Simulation summary

## Ta2Si [I4/mcm], +1.5% biaxial strain in the (001) plane
r²SCAN results
average volume per atom: 16 Å^3/atom

## VPt [P4/mmm], -2% biaxial strain in the (001) plane
HSE12s+SOC results
average volume per atom: 13 Å^3/atom
experiment: unstrained VPt (P4/mmm): volume = 14.08 Å³/atom (diffraction)

## beta-HfMo2O8 [C2/c], +3% uniaxial strain along [100]
HSE results
average volume per atom: 13 Å^3/atom

## tetragonal CrCu2S4 [P-42m], ε_biax = +1% in the (001) plane
DFT-LDA results
average volume per atom: 19 Å^3/atom

## rhombohedral ordered Cd0.5Zn0.5Al2O4 [R3m]
PET-MAD-S 1.6 (machine-learned potential) results
average volume per atom: 10 Å^3/atom

## cubic HfNiPtZn [F-43m], ε_biax = +2% in the (111) plane
r²SCAN results
average volume per atom: 15 Å^3/atom

## TiAl [Cmcm]
r²SCAN results
average volume per atom: 16 Å^3/atom

## tetragonal BiHf2Nb [P4/mmm]
HSE results
average volume per atom: 21 Å^3/atom

## orthorhombic AuMgSi2Sr [F222]
r²SCAN results
average volume per atom: 20 Å^3/atom

## TiMnRhSn [F-43m]
HSEsol results
average volume per atom: 14 Å^3/atom

## K2InLiTeSe [I212121]
PET-MAD-S 1.6 (machine-learned potential) results
average volume per atom: 32 Å^3/atom

## trigonal Ge2O6Zr [P-31m]
rigid-ion Morse (force field) results
average volume per atom: 10 Å^3/atom

## Cd3Pt4In [I4/mmm]
BEEF-vdW results
average volume per atom: 18 Å^3/atom

## monoclinic CdS3Zn2 [Cc], pressurized to 4 GPa
r²SCAN results
average volume per atom: 20 Å^3/atom

## rhombohedral KScSe2 [R3m]
HSE results
average volume per atom: 29 Å^3/atom

## orthorhombic AgLiS [Cmme]
BLYP+D3(BJ) results
average volume per atom: 18 Å^3/atom